First-principles data

With DFT (PBEsol), we obtain for a (100)-oriented surface of Pd₂Si₂Th (space group I4/mmm, No. 139) (8.4 Å film) a density of states within about 0.2 eV of the Fermi level of 0.705 states/eV per atom. Calculations on substitutional N on the O site (next to 2 Ti) in Ba₂O₆TaTi (space group Cmmm, No. 65) (1 in 18) with DFT (PBEsol) yield a lattice constant a of 8.076 Å, a lattice constant b of 8.074 Å, a lattice constant c of 4.050 Å, a mean distance from the doped site to its 2 nearest neighbours of 1.913 Å and a change in volume per atom of 0.541 %. With r2SCAN meta-GGA, we obtain for a (100)-oriented surface of magnesium orthostannate (Mg₂SnO₄) (space group Pbam, No. 55) (7.8 Å film) a surface energy of 1.78 J/m2. Calculations on a sheet of In4Se3S (space group Pm) (1 layer) with r²SCAN+rVV10 yield an electron effective mass of 0.21 m_e. Calculations on C₂N₆Nb₅Ta₂W (space group I4mm, No. 107) with PET-OMAD-S (machine-learned potential) yield a formation energy of -0.92 eV/atom. Calculations on a free-standing 2D crystal of ordered TiNCl₀.₅Br₀.₅ (space group Pmm2, No. 25) (1 layer) with DFT-LDA (remark: doubtful) yield an electron affinity of 5.87 eV. Calculations on Se₂Te (space group C2, No. 5) with DFT-LDA (remark: doubtful: it relaxed to a cell whose proportions differ from the given one's by over 8%) yield an energy of mixing from Se and Te in the P3121 structure of -9.697 meV/atom. With r2SCAN meta-GGA, we obtain for LiBaGaP2 (space group I-4m2) a hole mass (harmonic mean over directions) of 0.316 m_e. With RPBE, we obtain for a (110)-oriented surface of CHfNTi (space group P4/mmm, No. 123) (9.0 Å film) a calculated band gap of 0.00 eV. Calculations on a neutral O vacancy (next to 2 Al and 2 Y) in yttrium orthoaluminate (YAlO₃) (space group R32, No. 155) (40-atom cell, from the pure elements) with r2SCAN meta-GGA yield a formation energy of 6.97 eV. Calculations on a neutral Pb vacancy (6-fold site) in Pb3ZrTi2O9 (space group Pm) (30-atom cell, from the pure elements) with r2SCAN meta-GGA yield a formation energy of 4.20 eV. With revPBE, we obtain for ordered Hf₀.₅Zr₀.₅NbO₄ (space group Pm, No. 6) (remark: doubtful: it includes the strain energy of another functional's geometry) a formation energy of -2.69 eV/atom. Calculations on a neutral W vacancy (next to 6 S) in ordered WS₁.₅Te₀.₅ (space group P3m1, No. 156) (24-atom cell) with HSE06 hybrid DFT (remark: doubtful: the step to a band edge, which was taken from another method's bands, may not hold here) yield a calculated gap between filled and empty levels of 0.000 eV. Calculations on substitutional F on the O site in gadolinium oxyselenide (Gd₂O₂Se) (space group P3̄m1, No. 164) (16.7% F) with DFT (PBEsol) yield a lattice constant a of 3.885 Å, a lattice constant c of 6.802 Å, a mean distance from the doped site to its 4 nearest neighbours of 2.414 Å and a change in volume per atom of 1.558 %. Calculations on a (001)-oriented surface of cadmium selenide (CdSe) (space group Fm3̄m, No. 225) (11.5 Å film) with DFT (PBE) (remark: doubtful) yield a density of states within about 0.2 eV of the Fermi level of 0.157 states/eV per atom. Calculations on a neutral C-on-Zr antisite defect in C₂SiZr (space group R3m, No. 160) (under +3.6% of biaxial strain in the (0001) plane (on the ordered crystal's own axes), 28-atom cell) with DFT (PBEsol) yield a mean outward shift of the defect site's first shell of neighbours of -0.283 Å and a largest shift of a host atom of 0.480 Å. With PET-OMAD-S (machine-learned potential), we obtain for a (112̄0)-oriented surface of IrMo (space group P6̄m2, No. 187) (6.8 Å film) a surface energy of 3.08 J/m2. Calculations on a free-standing 2D crystal of ordered GeS₀.₂₅Se₀.₂₅Te₀.₅ (space group Pm, No. 6) (1 layer) with HSE06@PBE yield a calculated band gap of 0.81 eV. Calculations on a (010)-oriented surface of ordered Ta₀.₅Nb₀.₅ (space group Cmmm, No. 65) (13.9 Å film) with PET-MAD-S 1.6 (machine-learned potential) yield a surface energy of 2.31 J/m2. With DFT (PBEsol), we obtain for ordered Cd₀.₅Zn₀.₅O (space group P4/mmm, No. 123) a volume of 11.6 Å³/atom. With rVV10, we obtain for a neutral Mo interstitial in MoS₂Se₂Ti (space group P3m1, No. 156) (24-atom cell, from the pure elements) a formation energy of -0.72 eV. With PBE+D3, we obtain for zincblende cadmium oxide a volume of 17.0 Å³/atom. When CdO (Fm-3m) is measured, the volume is 12.94 Å³/atom (diffraction). Calculations on As₂LaPd₂ (space group I4/mmm, No. 139) with r2SCAN meta-GGA yield a density of states within about 0.2 eV of the Fermi level of 0.309 states/eV per atom. Calculations on SeTe₅ (space group C2, No. 5) with HSE06@PBE yield a calculated band gap of 0.66 eV. With DFT-LDA, we obtain for ordered Ga₀.₅Al₀.₅As₀.₅P₀.₅ (space group I2₁2₁2₁, No. 24) a bulk modulus of 83 GPa. Calculations on ordered Ga₀.₃₇₅Al₀.₆₂₅Sb (space group Cm, No. 8) with r2SCAN meta-GGA yield a formation energy of -0.24 eV/atom. With r²SCAN+D4, we obtain for a free-standing 2D crystal of vulcanite copper monotelluride (space group Pmmn, No. 59) (2 layers) a density of states within about 0.2 eV of the Fermi level of 0.351 states/eV per atom. With DFT-LDA, we obtain for In2GaAlO6 (space group P-6m2) a lattice constant a of 3.254 Å and a lattice constant c of 11.84 Å. With revPBE, we obtain for a (112̄0)-oriented surface of sodium bismuth sulfide (NaBiS₂) (space group R3̄m, No. 166) (6.1 Å film) an ionization potential of 4.45 eV. Calculations on a free-standing 2D crystal of BiSbSnTe₄ (space group R3m, No. 160) (2 layers) with DFT-LDA yield a calculated smallest direct gap of 0.454 eV. Calculations on the (001) surface of Fe (space group Fm-3m) (7.3 Å film) with DFT (PBEsol) yield a work function of 4.89 eV. Experiment gives Fe (bcc, Im-3m) a work function of 4.68 eV (single crystal, (001) face). Calculations on As₄Ba₄CdSn (space group Cm, No. 8) with PET-MAD-S 1.6 (machine-learned potential) yield a shear modulus (Hill average) of 18.46 GPa, a Young's modulus (Hill average) of 46.95 GPa, a highest zone-centre vibration of the computed cell of 189.9 cm⁻¹, a Poisson's ratio (Hill average) of 0.272, a longitudinal speed of sound in a polycrystal of 3.312 km/s and a transverse speed of sound in a polycrystal of 1.854 km/s.